First-principles data

Within r²SCAN, Ba2HN2 (C2/c, no. 15) (under biaxial strain of +2% in the (001) plane, other dimensions fixed) (remark: without LO-TO splitting) is found to have a maximum zone-center phonon frequency (no LO-TO splitting) of 1299 1/cm. Cs4P2Zn (R-3m, no. 166) (biaxially strained by -1.6% in the (0001) plane) was studied in r²SCAN, where its volume equals 42.1 A^3/atom. Ge3NiSr (I4mm, no. 107) was studied in N12, where its N(E) within ~0.2 eV of EF equals 0.325 states/eV per atom. Within GGA-PBEsol, Sr2AgAuPd2Si4 (C222) is found to have a wavenumber of the lowest-lying optical phonon at the Brillouin zone centre (negative if imaginary) of 63.79 1/cm. Within r²SCAN, orthorhombic P2W (biaxially strained by +2% in the (100) plane) is found to have a wavenumber of the lowest-lying optical phonon at the Brillouin zone centre (negative if imaginary) of 153.9 1/cm. half-Heusler AlLiSi was studied in DFT-LDA, where its Voigt-Reuss-Hill Poisson ratio ν_VRH equals 0.180, its polycrystalline longitudinal elastic wave velocity vl equals 8.323 km s⁻¹, its shear sound speed (polycrystalline) equals 5.199 km s⁻¹ and its ΘD (elastic) equals 668.5 K. CoNiZr4 (I422, no. 97) was studied in mBEEF, where its volume equals 17.9 A^3/atom. Within vdW-DF3-opt2, OSc3Sn (Pm-3m, no. 221) is found to have a bulk modulus B of 107 GPa. Within Stillinger-Weber (force field), CdTe (P3m1, no. 156) is found to have a volume of 34.0 A^3/atom. Measurements on CdTe (F-43m) find a volume of 34.01 Å³/atom (diffraction). Al2La2Te (R-3m, no. 166) was studied in r²SCAN, where its N(E) within ~0.2 eV of EF equals 0.472 states/eV per atom, its isotropically averaged Drude plasma energy equals 2.594 eV, its Drude ħω_p (ab-plane component) equals 2.689 eV, its c-axis unscreened plasma energy equals 2.392 eV, its direction-averaged ρλ equals 29.66 10⁻¹⁶ Ω m² and its resistivity–mean free path product in the basal plane equals 26.88 10⁻¹⁶ Ω m². Y4LaAl5 (P4/mmm) was studied in GGA-PBEsol (remark: without LO-TO splitting), where its maximum zone-center phonon frequency (no LO-TO splitting) equals 236 1/cm. Within r²SCAN, AlBO4Zn (I-4, no. 82) (under biaxial strain of +1.6% in the (001) plane, other dimensions fixed) (remark: without LO-TO splitting) is found to have a maximum zone-center phonon frequency (no LO-TO splitting) of 911 1/cm.